Q: What does PBE+D3(BJ) give for trigonal Te (space group P3_121) (biaxial ε_∥ = +1.5%, (0001) plane) (remark: without LO-TO splitting)?
A: The highest Γ-point phonon frequency is 129 cm-1.
As measured, unstrained Te (crystalline tellurium, P3121) has a highest zone-centre phonon of 142 cm⁻¹ (Raman scattering).

Task: estimate the r²SCAN result for Y2ScIn3N6 (space group C2) (+0.8% uniaxial strain along [001]).
Answer: volume per atom 13 Å3/atom

Q: What does vdW-DF-C09 give for Pb3AsPO8 (space group R3m)?
A: The electron band mass is 0.57 m0.

Task: estimate the PBE result for Zn2Cl3Br (space group P-6m2) (remark: without LO-TO splitting).
Answer: highest Γ-point phonon frequency 280 cm-1

Task: estimate the PBEsol result for LiH2OCl (space group Cmcm).
Answer: D_calc 1.871 g/cc, mean distance to the closest neighbouring atom 1.421 Å, a 7.559 Å, b lattice parameter 7.551 Å, length of lattice vector c 7.515 Å and ⟨d⟩ from the Cl site to its 2 NNs 2.107 Å
In the lab, it shows a = 7.626, b = 7.711, c = 7.659 Å (173 K, diffraction, on the paper's own axes). In the lab, LiH2OCl (tetragonal) shows a density of 1.78 g/cm³.

Q: What does CHGNet 0.3.0 (machine-learned potential) give for TiO2 (space group C2)?
A: The volume per atom is 25 Å3/atom.
As measured, TiO2 (P42/mnm) has a volume of 10.38 Å³/atom (diffraction).

Q: What does SevenNet-l3i5 (machine-learned potential) give for NiAl (space group R-3m) (biaxial ε_∥ = +4.5%, (0001) plane)?
A: The strain energy is 32.54 meV atom⁻¹ and the mean in-plane stress (negative in compression) is 7.885 GPa.

Task: estimate the r²SCAN result for CoGe (space group Pm-3m) (in the unit cell of CoFe).
Answer: near-Fermi-level density of states (DOS, window half-width ≈ 0.2 eV) 0.217 states/eV per atom, mean carrier speed at the Fermi energy 8.104 10⁵ m/s, spin polarization near the Fermi level 27.92 % and maximum local spin moment 0.953 Bohr magnetons